Calculated properties

Within DD-RSH-CAM, barium aluminum oxide (space group Ama2) (+2% biaxial strain in the (001) plane) is found to have a calculated energy band gap of 7.72 eV. When BaAl2O4 (P63) is measured, the optical gap is 6.5 eV (roughly, at 10 K, by ultraviolet excitation spectroscopy, on a powder).
Ga2AlAs3 (space group I-4m2) (at 1 GPa) was studied in r²SCAN, where its lattice parameter a equals 3.997 angstrom, its c-axis length equals 16.90 angstrom, its volumetric mass density equals 4.812 g/cm3, its average nearest-neighbor distance ⟨d_NN⟩ equals 2.443 angstrom, its minimum first-shell distance around Ga equals 2.444 angstrom and its distance from gallium to the furthest atom in its first coordination sphere equals 2.448 angstrom.
Pb4SnTe5 (space group Immm) was studied in LDA (remark: doubtful: it includes the strain energy of another functional's geometry), where its ΔH_f equals -0.37 eV atom⁻¹.
Within r²SCAN, rock-salt YN (space group Fm-3m) (+2.4% shear strain between [001] and [110]) is found to have an elastic strain energy of 3.468 meV/atom and a τ of 3.156 GPa.
SrMg2Se3 (space group Immm) was studied in r²SCAN+D3(BJ), where its softest optical mode frequency at q = 0 (negative if unstable) equals -40.61 cm⁻¹, its direction-averaged optical dielectric constant equals 5.550 and its orientationally averaged refractive index in the long-wavelength limit equals 2.356.
Zn4SSe2Te (space group Pmm2) was studied in Stillinger-Weber (force field), where its softest optical mode frequency at q = 0 (negative if unstable) equals 68.99 cm⁻¹.
Within PBEsol, Ca6SnO8 (space group Fm-3m) is found to have a bulk modulus of 106 GPa.
Within LDA, BaPdAu2 (space group R-3m) is found to have a density of states within about 0.2 eV of the Fermi energy of 0.519 states/eV per atom and a mean Fermi velocity ⟨v_F⟩ of 5.766 10⁵ m/s.